hexagonal lanthana / r2SCAN meta-GGA / bulk modulus: 122 GPa; vs lab value: bulk modulus = 102 GPa (powder, high-pressure X-ray diffraction)
MnTe (F-43m) / r²SCAN+rVV10 / shear modulus: 12 GPa / Young's modulus: 32 GPa; vs lab value: MnTe (F-43m): Young's modulus = 34 GPa (film, nanoindentation on the)
MoC (molybdenum monocarbide) (F-43m, #216), type: rock salt / r2SCAN meta-GGA / relative energy of the rock-salt form: -262 meV per atom
MgGeF6 (R-3) / r²SCAN+rVV10 / volume: 11.4 Å³/atom
Mg<sub>6</sub>Al<sub>7</sub> (R-3m, #166) / r2SCAN meta-GGA / volume: 19.1 Å³/atom
HfCoSi (Pnma, #62) / r2SCAN meta-GGA / shear modulus: 106 GPa / Young's modulus: 265 GPa
Sr<sub>3</sub>Si<sub>2</sub>As<sub>4</sub> (C2/c, #15) / r²SCAN+rVV10 / formation energy: -1.01 eV/atom
Cs<sub>3</sub>InO<sub>3</sub> (P2<sub>1</sub>/c, #14) / HSE06 hybrid DFT / calculated band gap: 3.65 eV
half-Heusler YPdSb (F-43m) / r²SCAN+rVV10 / volume: 23.4 Å³/atom
Ti3VGa2N2 (P3m1) / r2SCAN meta-GGA / formation energy: -1.21 eV/atom
Fe3Al2Si4 (Cmcm), (112) surface, no spin / r2SCAN meta-GGA / work function: 4.53 eV
SmMn7O12 (Im-3) / PBEsol+DMFT at 600 K (remark: 4f levels left out; 4f moments left out) / magnetic ions' share of the states at the poorer edge of the gap by DMFT, taken as 0 if there is no gap or a wide band sets it: 0.00 % / mean lasting moment of the Mn atoms by DMFT: 3.89 μB
CaMg<sub>2</sub> (P6<sub>3</sub>/mmc, #194) / r2SCAN meta-GGA / net magnetic moment: 0.00 μB/atom
Ca<sub>2</sub>NH (calcium nitride hydride) (R-3m, #166) / r2SCAN meta-GGA / net magnetic moment: 0.00 μB/atom
LiCuIn2S4 (I-4) / r2SCAN meta-GGA / formation energy: -0.88 eV/atom
Mn<sub>3</sub>Ga<sub>2</sub>O<sub>8</sub> (C2/m, #12) / r2SCAN meta-GGA / volume: 10.6 Å³/atom
Li<sub>2</sub>CaI<sub>4</sub> (Cmmm, #65) / r²SCAN+rVV10 / volume: 32.4 Å³/atom
Na4CdP2 (R-3m) / HSE06 hybrid DFT / calculated least direct gap: 1.58 eV / calculated band gap with spin-orbit coupling: 1.41 eV
Pd3Au2Bi (P-3m1), (10-13) surface / r2SCAN meta-GGA / surface energy: 1.02 J/m2
Co<sub>5</sub>Ge (Cmmm, #65) / r2SCAN meta-GGA / volume: 11.3 Å³/atom
Sc<sub>4</sub>Al<sub>2</sub>O<sub>9</sub> (P2<sub>1</sub>/c, #14) / GW (G₀W₀@r²SCAN) / calculated band gap: 7.24 eV
SrSn<sub>3</sub>S<sub>4</sub> (Pm, #6) / r2SCAN meta-GGA / volume: 25.5 Å³/atom
Sr<sub>3</sub>Al<sub>2</sub>O<sub>6</sub> (tristrontium aluminate) (R-3, #148) / diffusion Monte Carlo on cohesion (with LDA's fixed nodes) / cohesive energy by diffusion Monte Carlo: 5.84 eV per atom
L10 MnIr (P4/mmm) / r2SCAN meta-GGA / net magnetic moment: 0.00 μB/atom